According to HSE06, NaAg3HfTe4 (P-43m) has a calculated band-gap energy of 2.42 eV.
At the HSEsol level, a sheet of VCl3 shows a calculated band-gap energy of 2.42 eV.
At the LDA+SOC level, He (P63/mmc) (at 1.5 GPa) shows a calculated band-gap energy of 17.08 eV.
According to r2SCAN+rVV10, Ta4ZrTe10 (R3m) has a calculated band-gap energy of 0.00 eV.
At the GW (G0W0 from HSE06) level, K5CoSeO2 (P4/mmm) shows a calculated band-gap energy of 1.79 eV.
According to r2SCAN, Cs2NaScCl6 double perovskite (Fm-3m) has a calculated band-gap energy of 4.39 eV.
According to WC, V2Au (C2/m) has a calculated band-gap energy of 0.00 eV.
According to SOGGA, Ag5SbS4 (C2/m) has a calculated band-gap energy of 0.00 eV. As measured, Ag5SbS4 (stephanite, Cmc21) has a band gap of 1.62 eV (powder, diffuse reflectance spectroscopy).
At the HSE06 level, dimanganese nitride (P-31m) (↑↑ spin arrangement) shows a calculated band-gap energy of 0.00 eV.
According to r2SCAN, BaAs2O6 (C2/c) has a calculated band-gap energy of 3.71 eV.
At the HSE12s level, SrCa2Te3 (P-3m1) shows a calculated band-gap energy of 2.36 eV.
According to PBEsol, Y3Ta2N5O2 (I4/mmm) (in the La3Ta2N5O2 lattice) has a calculated band-gap energy of 0.33 eV.
According to r2SCAN, CrAsSe (Pca21) (moments aligned ↑↑↓↓) has a calculated band-gap energy of 1.09 eV.
At the r2SCAN level, ScZrNO2 (I212121) (at 8 GPa) shows a calculated band-gap energy of 2.57 eV.
At the PBE0@PBE level, ordered Sn0.5Ge0.25Si0.25O2 (I-4) shows a calculated band-gap energy of 4.16 eV.
At the HSE06 level, Ta3HfO8 (Pmmm) shows a calculated band-gap energy of 0.00 eV.
At the SCAN0 level, cadmium germanium arsenide (I-42d) (in the CdGeP2 lattice) shows a calculated band-gap energy of 2.06 eV. In experiments on unstrained CdGeAs2 (I-42d), the band gap is 0.53 eV.
At the HSE06+D3 level, C5N4 (R3c) shows a calculated band-gap energy of 7.66 eV.
At the PBEsol level, Ti2Al2C3 (C2/m) (+6.75% [001]/[010] shear strain) shows a calculated band-gap energy of 0.00 eV.
According to GLLB-SC, sodium selenate (Cmcm) (+1.5% [010] uniaxial strain, lateral dimensions fixed) has a calculated band-gap energy of 6.85 eV.
At the GW (G0W0 from HSE06) level, ordered In0.6Ga0.4As0.4Sb0.6 (C2) (in the In3Ga2P2Sb3 lattice) shows a calculated band-gap energy of 0.93 eV.
At the HSE06 level, SrMgSi (Pnma) shows a calculated band-gap energy of 0.36 eV.
At the HSE03 level, sodium disulfide (Cmce) shows a calculated band-gap energy of 2.73 eV.
At the HSE06 level, ordered ScTlTe1.75Se0.25 (R3m) shows a calculated band-gap energy of 0.47 eV.
According to HSE06, ordered Hf0.5Ti0.5O2 (P4/nmm) has a calculated band-gap energy of 2.81 eV. In the lab, Hf0.5Ti0.5O2 (orthorhombic, Pbcn) shows an optical gap of 3.42 eV (film, annealed, indirect allowed transition, XPS Hf:Ti 0.38:0.62, optical absorption).
According to vdW-DF-cx, FeIr6Al (P4/mmm) (spins parallel) has a calculated band-gap energy of 0.00 eV.
According to evGW0@r2SCAN, Ca4N2HCl (R-3m) (in the Sr4N2HCl lattice) has a calculated band-gap energy of 3.34 eV.
At the HSE06 level, TiNb3Ga4 (Pmm2) shows a calculated band-gap energy of 0.00 eV.
At the HSEsol level, BaNiPdP4 (I-4m2) (-0.5% axial strain in the [100] direction) shows a calculated band-gap energy of 0.00 eV.
At the HSE06 level, FeCo9Pt2 (P3m1) ((11-20) plane strained biaxially by +3%) shows a calculated band-gap energy of 0.00 eV.
At the PBEsol level, BaZn2As2 (P-3m1) (-2% biaxial strain in the (0001) plane) shows a calculated band-gap energy of 0.21 eV. Measurements on unstrained BaZn2As2 (tetragonal ThCr2Si2-type (beta), I4/mmm) find a band gap of 0.23 eV (ceramic, four-probe dc conductivity).
At the PBEsol+DMFT level, Mn3N (P6322) ((10-10) plane strained biaxially by +1.6%) shows a calculated band-gap energy of 0.00 eV.